Q: What does PET-OMat-S (machine-learned potential) give for SrNi2As2 (P-3m1)?
A: The atomic volume is 20 Å³ per atom.

Q: What does BEEF-vdW give for CdGaAsS (R3m)?
A: The formation energy per atom is -0.5 eV atom⁻¹.

Q: What does r²SCAN+D3(BJ)-ATM give for lanthanum oxybromide (No. 129)?
A: The atomic volume is 21 Å³ per atom.
As measured, it has a volume of 21.07 Å³/atom (diffraction).

Q: What does r2SCAN give for MgHfSiO5 (Cc) (at 8 GPa)?
A: The calculated bandgap is 5.2 eV.

Q: What does MACE-MPA-0 (machine-learned potential) give for ordered Mg0.2Hg0.6Zn0.2S (No. 160)?
A: The elastic stiffness constant C44 is 15.59 GPa, the ν_VRH is 0.351, the aggregate compressional wave velocity V_P is 3.650 km s⁻¹, the aggregate shear-wave velocity V_S is 1.751 km s⁻¹ and the Debye temperature derived from elastic moduli is 200.7 K.

Task: estimate the HISS result for Ni2PdCo (No. 160) ((0001) plane strained biaxially by +2.4%) (remark: doubtful: the run may have ended in a false, metastable or unconverged electronic or spin state).
Answer: electronic DOS in a window of about ±0.2 eV centered on the Fermi energy 0.288 states/eV per atom, spin polarisation in the vicinity of the Fermi level -22.41 %, largest atomic spin magnetic moment 1.969 μB, E_strain -24.64 meV/atom and average in-plane normal stress (+ tensile, − compressive) -0.602 GPa

Q: What does HSE06+D3(BJ) give for 1T-silicon ditelluride (No. 164) (ε_[11-20] = +1%, uniaxial)?
A: The atomic volume is 25 Å³ per atom.

Task: estimate the r2SCAN result for Cd3HgZn2Se6 (Cm).
Answer: effective mass of electrons 0.08 m₀

Q: What does HSE06 give for MgCa4La (No. 123) (remark: doubtful)?
A: The electronic DOS in a window of about ±0.2 eV centered on the Fermi energy is 1.100 states/eV per atom.

Q: What does rSCAN give for AlSc2YN4 (No. 65) ((010) plane strained biaxially by +3.6%)?
A: The E_strain is 27.27 meV/atom and the average in-plane normal stress (+ tensile, − compressive) is 9.726 GPa.

Q: What does PET-OMAD-S (machine-learned potential) give for SnZr6Zn (No. 187)?
A: The elastic stiffness constant C44 is 42.60 GPa, the ν_VRH is 0.334, the aggregate compressional wave velocity V_P is 4.521 km s⁻¹, the aggregate shear-wave velocity V_S is 2.258 km s⁻¹ and the Debye temperature derived from elastic moduli is 274.5 K.

Task: estimate the PBEsol result for RuCoCaGe2 (No. 119).
Answer: lowest q = 0 optical phonon frequency ν_opt (minus sign if imaginary) 133.6 cm⁻¹

Task: estimate the r2SCAN result for Rh6WMo2Mg3 (No. 65).
Answer: formation energy per atom -0.3 eV atom⁻¹

Task: estimate the LDA result for AuPS2 (No. 8) (uniaxial strain ∥ [001]: +2.4%, transverse dimensions constant) (remark: doubtful: the gap is so narrow that the bands may be crossed or inverted).
Answer: calculated bandgap 0.1 eV

Task: estimate the LDA result for vanadium disulfide (No. 205) (at the lattice parameters of MnS2).
Answer: calculated bandgap 0.0 eV

Q: What does r2SCAN give for TiZr2Zn3 (P4/mmm)?
A: The D_calc is 6.830 g cm⁻³, the average distance from each atom to its closest neighbor is 2.787 Å, the unit cell dimension a is 3.245 Å, the c-axis lattice parameter is 9.846 Å and the average of the 8 shortest interatomic distances from the Ti site is 2.711 Å.

Q: What does PET-MAD-S 1.6 (machine-learned potential) give for AlPt4Ti (No. 65) ((001) plane strained biaxially by +3%)?
A: The E_strain is 16.39 meV/atom and the average in-plane normal stress (+ tensile, − compressive) is 5.549 GPa.

Q: What does PET-OMat-S (machine-learned potential) give for Al4Rh2Ru (No. 65)?
A: The formation energy per atom is -0.8 eV atom⁻¹.

Task: estimate the r²SCAN+D3(BJ) result for Ti2SiPTe2 (P-4m2).
Answer: D_calc 5.693 g cm⁻³, average distance from each atom to its closest neighbor 2.633 Å, unit cell dimension a 3.504 Å, c-axis lattice parameter 9.741 Å and average of the 8 shortest interatomic distances from the Ti site 2.710 Å

Task: estimate the r2SCAN result for AuRbC2 (No. 123) (ε_[001] = -3%, uniaxial).
Answer: E_strain 32.00 meV/atom and σ (uniaxial, tension positive) -13.78 GPa

Task: estimate the PET-OMat-S+D3(BJ) (machine-learned potential) result for ordered Bi2Te0.5Se2.5 (No. 8).
Answer: G_VRH 17.15 GPa, VRH Young's modulus 44.21 GPa, ω_max(Γ) of the simulation cell 169.4 cm⁻¹, E_mix (ref. Bi2Te3 and Bi2Se3, both R-3m) -3.512 meV/atom and ν_VRH 0.289

Q: What does BEEF-vdW give for aluminum?
A: The electronic DOS in a window of about ±0.2 eV centered on the Fermi energy is 0.384 states/eV per atom, the avg. Fermi velocity v_F is 14.80 10⁵ m/s, the isotropically averaged Drude plasma energy is 12.34 eV and the orientationally averaged ρλ figure of merit is 5.071 10⁻¹⁶ Ω m².
In experiments on it, the plasma energy is 12.3 eV (Drude fit to optical data) and the product of resistivity and mean free path is 7.6 10⁻¹⁶ Ω m² (single crystal, by Fuchs' model, residual resistivity against thickness).

Q: What does TPSS give for NbZrGeS6 (No. 156) (remark: doubtful: it includes the strain energy of another functional's geometry)?
A: The formation energy per atom is -0.9 eV atom⁻¹.

Q: What does HSE06 give for AlInTlAgF6 (No. 216)?
A: The atomic volume is 16 Å³ per atom.

Q: What does MS2 give for HfAuGa (F-43m)?
A: The harmonic mean of the directional hole effective masses is 0.725 m₀.

Q: What does DSH give for HfSrBaS4 (No. 11)?
A: The calculated minimum vertical band gap is 4.232 eV.

Task: estimate the optB88-vdW+SOC result for Zr2VFe3 (R-3m) (remark: doubtful).
Answer: electronic DOS in a window of about ±0.2 eV centered on the Fermi energy 1.155 states/eV per atom, largest atomic spin magnetic moment 1.429 μB and largest single-atom μ_orb (magnitude) 0.052 μB

Task: estimate the LDA result for ordered TiMoS2.5Te1.5 (No. 156) (uniaxial strain ∥ [1-100]: +2.25%, transverse dimensions constant).
Answer: electronic DOS in a window of about ±0.4 eV centered on the Fermi energy 0.472 states/eV per atom

Q: What does optB88-vdW give for MnFe2Co (R-3m) (remark: doubtful: it includes the strain energy of another functional's geometry)?
A: The formation energy per atom is 0.2 eV atom⁻¹.

Task: estimate the r2SCAN result for Al2GaN3 (No. 164) ([0001], [1-100] shear strain component = +3.6%).
Answer: average distance from each atom to its closest neighbor 2.009 Å, d_min(Al–first shell) 2.001 Å and longest center-to-vertex distance in the Al coordination polyhedron 2.053 Å

Q: What does HSE06 give for CuAl2-type Ta2Ni (I4/mcm)?
A: The atomic volume is 15 Å³ per atom.
Experimentally, Ta2Ni (I4/mcm) has a volume of 15.55 Å³/atom (diffraction).

Q: What does WC give for ordered Hf0.25Zr0.75 (No. 25)?
A: The electronic DOS in a window of about ±0.2 eV centered on the Fermi energy is 1.045 states/eV per atom.